DFT results

Calculations on In5AlAs6 (P3m1) (uniaxially strained by -2.25% along [1-100]) with PET-MAD-S 1.6+D3(BJ) (machine-learned potential) yield a volume of 26.8 Å³/atom. With EAM (force field), we obtain for CoNiCuAl2 (P3m1) a volume of 14.9 Å³/atom. With M06-SX, we obtain for B1 InP (uniaxially strained by -1.5% along [111]) a calculated band gap of 0.00 eV. In experiments on unstrained InP (zincblende, F-43m), the band gap is 1.34 eV (298 K, direct). Calculations on Sr5Se4Te (I4/m) with PET-MAD-S 1.6 (machine-learned potential) yield a bulk modulus of 42 GPa. Calculations on β-CuGaO2 with r²SCAN yield a volume of 11.8 Å³/atom. Measurements on it find a volume of 11.90 Å³/atom (293 K, diffraction). Calculations on SrMnF6 (R-3m) with r²SCAN yield a formation energy of -3.34 eV/atom. Calculations on AuSnSb (P3m1) (at p = 3 GPa) with vdW-DF-cx yield a lowest optical phonon at the zone centre (negative if imaginary) of 105.5 cm⁻¹. With DFT-LDA, we obtain for alpha-NaS (P-62m) a formation energy of -1.01 eV/atom. In the lab, it shows a formation enthalpy of -201.3 kJ/mol (298 K). With B1WC, we obtain for Mg3HgTe4 (P-43m) (at p = 6 GPa) a calculated smallest direct gap of 2.248 eV. With r2SCAN+D3(BJ), we obtain for Na2CuAs (Cmcm) a formation energy of -0.47 eV/atom. Calculations on Na3Ba2CaP2As (Amm2) with MGGAC yield a hole mass (harmonic mean over directions) of 0.496 m_e. Calculations on Ta6MoRh (Cmmm) with r2SCAN-L yield a calculated band gap of 0.00 eV. Calculations on In3AlAs2Sb2 (Cmm2) ([010] axis strained by +1%, remaining dimensions unchanged) with optB86b-vdW yield a calculated band gap of 0.00 eV. Calculations on CaPtPb2O6 (Cmmm) (+4.5% uniaxial strain along [100], other dimensions held) with HSE (remark: doubtful: the average over energy may be far from the value at the Fermi level itself, and can even change the other way) yield a density of states within about 0.2 eV of the Fermi level of 0.081 states/eV per atom. Calculations on WZr2TiN4 (Pmm2) with GGA-PBEsol yield an elastic Debye temperature of 638.2 K. With GW (G0W0 from PBE), we obtain for ScZnRhO4 (Imma) a calculated smallest direct gap of 1.842 eV.